Computed values

1. GaInCu$_{2}$Se$_{4}$ [I$\bar{4}$, No. 82]: DFT (PBEsol) formation enthalpy -0.33 eV atom⁻¹
2. In$_{2}$Sc$_{2}$YN$_{5}$ [I4/mmm, No. 139]: DFT (PBEsol) G$_{VRH}$ 119.5 GPa, VRH-averaged elastic modulus E 294.5 GPa, C$_{11}$ 357.6 GPa, C$_{12}$ 81.97 GPa, C$_{13}$ 112.4 GPa
3. Ag2I4BrCl [Pm]: HSE06 hybrid DFT volume per atom 38.0 A^3/atom
4. MnFe5In4 [P4/mmm]: HSE06 hybrid DFT magnetization M 1.70 μB per atom
5. WSnS3Se [Pm]: rev-vdW-DF2 volume per atom 22.2 A^3/atom
6. PtLi$_{2}$H$_{6}$ [Fm$\bar{3}$m, No. 225]: MACE-MPA-0+D3(BJ) (machine-learned potential) volume per atom 8.1 A^3/atom
7. Co$_{3}$Ge$_{2}$S$_{2}$ [R$\bar{3}$m, No. 166], [0001], [1$\bar{1}$00] shear strain component = +2.25%: DFT (PBEsol) calculated bandgap energy 0.00 eV
8. GaInCu$_{2}$S$_{4}$ [I$\bar{4}$2m, No. 121], 3 GPa: DFT-LDA calculated minimum direct band gap 0.286 eV
9. RbKC2 [P-1]: r2SCAN meta-GGA (remark: doubtful) hole effective mass (harmonic mean over directions) 5.297 m₀
10. CrCu$_{2}$GeSe$_{4}$ [I$\bar{4}$2m, No. 121]: MS-B86bl DOS within ~0.2 eV of E$_{F}$ 0.335 states/eV per atom, spin polarization around the Fermi energy 94.42 %, highest spin moment of any atom 3.675 μB
11. FeCaRbCsH$_{6}$ [P3m1, No. 156]: HSE06 hybrid DFT bulk modulus K 17 GPa
12. permingeatite (Cu$_{3}$SbSe$_{4}$), +2% uniaxial strain parallel to [001]: DFT (PBEsol) calculated bandgap energy 0.00 eV [expt.: unstrained Cu3SbSe4 (I-42m): band gap 0.31 eV]
13. TaInO$_{4}$ [Cmcm, No. 63], -2.4% biaxial strain parallel to (001), zero out-of-plane strain: HSE06+BSE index of refraction n at a wavelength of 589 nm accounting for electron-hole attraction 1.974
14. Al$_{4}$GaCo$_{5}$ [P4/mmm, No. 123]: LAK (remark: doubtful: it includes the strain energy of another functional's geometry) formation enthalpy -0.34 eV atom⁻¹
15. Ru$_{8}$Mo [I4/mmm, No. 139]: DFT (PBEsol) DOS within ~0.2 eV of E$_{F}$ 1.113 states/eV per atom
16. CrV$_{2}$Ti [Immm, No. 71]: HSE06 hybrid DFT formation enthalpy 0.24 eV atom⁻¹